Calculated properties

Experiment gives Bi2Hg3S2Cl8 (C2/m) a volume of 26.40 Å³/atom (293 K, diffraction). DFT (r2SCAN) gives Bi2Hg3S2Cl8 (C2/m) a volume per atom of 27 Å3/atom.
Experimentally, Sr2TiO4 (I4/mmm) has a volume of 13.58 Å³/atom (diffraction). hybrid DFT (HSE06) predicts that Ruddlesden-Popper Sr2TiO4 has a volume per atom of 14 Å3/atom.
Measurements on EuGa2Se4 (Fddd) find a = 12.736, b = 21.336, c = 21.579 Å (diffraction, on the paper's own axes). r2SCANh gives EuGa2Se4 (Fddd) a lattice parameter a of 12.795 Å, a unit-cell parameter b of 21.410 Å and a cell parameter along the c axis of 21.745 Å.
PBE+D3 gives full-Heusler Mn2VAl a volume per atom of 12 Å3/atom.
optB86b-vdW gives L12 ScAl3 (Pm-3m) a c33 of 184 GPa, a c44 of 70.9 GPa and a c66 of 70.9 GPa.
In experiments on MgS (Fm-3m), a = 5.19 Å (cF8). OFR2 predicts that B1 MgS has a lattice parameter a of 5.162 Å.
rVV10 gives K2AgVS4 (Fddd) a formation energy per atom of -1.0 eV/atom.
rev-vdW-DF2 gives sulvanite Cu3VS4 (P-43m) a formation energy per atom of -0.6 eV/atom.
Experiment gives CuInSe2 (I-42d) a formation enthalpy of -200 kJ/mol. AM05 predicts that chalcopyrite CuInSe2 (I-42d) has a formation energy per atom of -0.4 eV/atom.
DFT (LDA) predicts that CeRhAs (Pnma) has a c33 of 241 GPa, a c44 of 43.7 GPa and a c66 of 47.1 GPa.
Measurements on MnSi (P213) find a saturation moment per atom of 0.2 μB (cubic B20, single crystal, SQUID magnetometry). vdW-DF2 gives B20 MnSi (P2_13) a magnetic moment of 0.5 μ_B/atom.
As measured, Cd4As2Br3 (Pa-3) has a = 12.625 Å (150 K, diffraction). r2SCAN+D3 gives Cd4As2Br3 (Pa-3) a lattice parameter a of 12.634 Å.